AlNbO4 [Imm2], +2% biaxial strain in the (001) plane by DFT (PBEsol) -> strain energy 4.505 meV per atom, average in-plane stress (tensile positive) 2.173 GPa
HfSi4CGe4 [R3m], at 7.5 GPa by DFT (r2SCAN) -> cell volume per atom 18 Å3/atom
Ti2S3Se, sheet by DFT-LDA -> D(E) averaged from about 0.2 eV below to about 0.2 eV above EF 0.230 states/eV per atom
ordered ZnSe0.5Te0.5 [P3m1, trigonal] by DFT (PBE) -> me* 0.08 m_e
fluorite-type SnO2 by DFT (r2SCAN) -> GH 66.88 GPa, Hill-averaged Young's modulus 182.6 GPa, elastic tensor component C11 553.1 GPa, elastic tensor component C12 62.50 GPa, elastic tensor component C44 16.22 GPa [experimental value: SnO2 (P42/mnm): Young's modulus = 263 GPa (298 K); SnO2 (rutile, P42/mnm): shear modulus = 101.8 GPa]
Ti7NiSi8 [Cm], at 4 GPa by DFT (PBE) -> first-shell Si bond distance (max.) 2.802 Å, ΔV/V0 -2.769 %
HfCl4 [P2/c], +1.5% biaxial strain in the (001) plane by PBE+D3(BJ) -> unit-cell edge length a 6.401 Å, unit-cell parameter b 7.498 Å, lattice parameter c 6.161 Å, ρ_calc 3.814 g cm⁻³, mean nearest-neighbour distance 2.376 Å, d_min(Cl–first shell) 2.309 Å [experimental value: HfCl4 (P2/c): a = 6.327, b = 7.377, c = 6.2 Å (diffraction, on the paper's own axes); unstrained HfCl4 (P2/c): density = 3.9 g/cm³]
Se [P3_121, trigonal], pressure: 1.5 GPa by PBE+D4 -> calculated band gap 0.3 eV [experimental value: Se (grey selenium) at ambient pressure: band gap = 1.8 eV (300 K)]
TaNb2C3 [C2/m], C2/m order by PW91 -> D(E) averaged from about 0.4 eV below to about 0.4 eV above EF 0.357 states/eV per atom
InAlO3 [R3m] by RPBE (remark: doubtful) -> D(E) averaged from about 0.2 eV below to about 0.2 eV above EF 0.128 states/eV per atom
ScGaN2 [R-3m], +1.5% uniaxial strain along [0001], other dimensions held by DFT (PBEsol) -> reciprocal of the direction-averaged inverse hole effective mass 0.578 m_e
Li2NaPb [Fm-3m, cubic] by PBE+SOC -> D(E) averaged from about 0.2 eV below to about 0.2 eV above EF 0.374 states/eV per atom, average Fermi velocity 5.929 10⁵ m/s
RuPdGeSi [P2_1, monoclinic] by r2SCAN+rVV10 (remark: doubtful: it includes the strain energy of another functional's geometry) -> E_f -0.4 eV per atom
ordered Ge0.1Si0.9 [Imm2, orthorhombic] by DFT (PBEsol) -> unit-cell edge length a 3.863 Å, unit-cell parameter b 19.28 Å, lattice parameter c 5.450 Å, ρ_calc 2.662 g cm⁻³, mean nearest-neighbour distance 2.355 Å, d_min(Ge–first shell) 2.386 Å
CoCuAl2 [P4/mmm, tetragonal] by DFT (PBE) -> cell volume per atom 12 Å3/atom
B1 InP by PET-OMAD-S (machine-learned potential) -> GH 37.85 GPa, Hill-averaged Young's modulus 98.11 GPa, elastic tensor component C11 171.4 GPa, elastic tensor component C12 34.64 GPa, elastic tensor component C44 24.91 GPa, Poisson's ratio (Voigt–Reuss–Hill average) 0.296 [experimental value: InP (F-43m): shear modulus = 33 GPa, Young's modulus = 89 GPa; InP (zincblende, F-43m): Poisson's ratio = 0.369 (single crystal, 300 K, stress and transverse strain within {111} plane, from measured elastic constants, ultrasonic wave velocities)]
Si2N2O [Cmc21], +2% uniaxial strain along [100], other dimensions held by DFT-LDA -> me* 0.63 m_e
Zr2As3PS12 [Pm], +2.25% shear strain between [001] and [010] by r2SCAN+D3(BJ) -> strain energy 0.389 meV per atom, shearing stress 0.214 GPa
Mg4Zn3O7 [R-3m, rhombohedral], +2.25% [0001] uniaxial strain by rigid-ion Morse (force field) -> cell volume per atom 9 Å3/atom
Mo6PbSe4S4 [P-1, triclinic], biaxially strained by -0.5% in the (001) plane by WC (remark: doubtful: the average over energy may be far from the value at the Fermi level itself, and can even change the other way) -> D(E) averaged from about 0.4 eV below to about 0.4 eV above EF 0.465 states/eV per atom
Fe3Mn6GeSi2 [P-3m1], -2.25% biaxial strain in the (0001) plane by DFT (PBEsol) (remark: doubtful) -> strain energy 20.13 meV per atom
Ir2PdNiSi4 [Pm], +3% shear strain between [100] and [010] by rev-vdW-DF2 -> D(E) averaged from about 0.2 eV below to about 0.2 eV above EF 0.269 states/eV per atom
DyTbVB2 [Pnma, orthorhombic] by DFT (PBE) -> unit-cell edge length a 6.734 Å, unit-cell parameter b 5.217 Å, lattice parameter c 10.52 Å
Ti2N2O [Cmc2_1, orthorhombic], biaxially strained by +1.5% in the (010) plane by SevenNet-l3i5 (machine-learned potential) -> cell volume per atom 17 Å3/atom
SrFe2P2 [I4/mmm] by DFT (PBEsol) -> cell volume per atom 16 Å3/atom
BaAlGe [P-6m2, hexagonal], ε_biax = +2.25% in the (0001) plane, all other strains zero by DFT (r2SCAN) -> D(E) averaged from about 0.2 eV below to about 0.2 eV above EF 0.491 states/eV per atom, average Fermi velocity 4.948 10⁵ m/s, strain energy 11.10 meV per atom, average in-plane stress (tensile positive) 2.736 GPa
HfZr2O6 [C2], -1.2% uniaxial strain along [100] by r2SCAN+rVV10 (remark: doubtful) -> reciprocal of the direction-averaged inverse hole effective mass 2.469 m_e
NaLiTa2O6 [R32, rhombohedral] by SevenNet-l3i5 (machine-learned potential) -> GH 79.63 GPa, Hill-averaged Young's modulus 199.4 GPa, elastic tensor component C11 249.8 GPa, elastic tensor component C12 57.33 GPa, elastic tensor component C13 89.08 GPa, elastic tensor component C33 238.2 GPa
ordered ZnSe0.25Te0.75 [R3m, rhombohedral] by DFT (PBEsol) -> me* 0.09 m_e
Zr4H5 [P-42m, tetragonal] by DFT (PBE) -> E_f -0.5 eV per atom
berlinite AlPO4 [P3_221, trigonal], pressure: 5 GPa by DFT (PBE) -> unit-cell edge length a 4.815 Å, lattice parameter c 10.85 Å, ρ_calc 2.787 g cm⁻³, mean nearest-neighbour distance 1.581 Å, d_min(O–first shell) 1.546 Å, first-shell O bond distance (max.) 1.548 Å [experimental value: AlPO4 (berlinite (trigonal), P3121) at ambient pressure: density = 2.62 g/cm³ (from lattice parameters); AlPO4 (berlinite, α-quartz type, P3121) at ambient pressure: a = 4.942, c = 10.97 Å]
ZrGeO4 [Pmn21], +3% biaxial strain in the (100) plane by MS2 -> cell volume per atom 12 Å3/atom [experimental value: unstrained ZrGeO4 (I41/a): volume = 10.41 Å³/atom (diffraction)]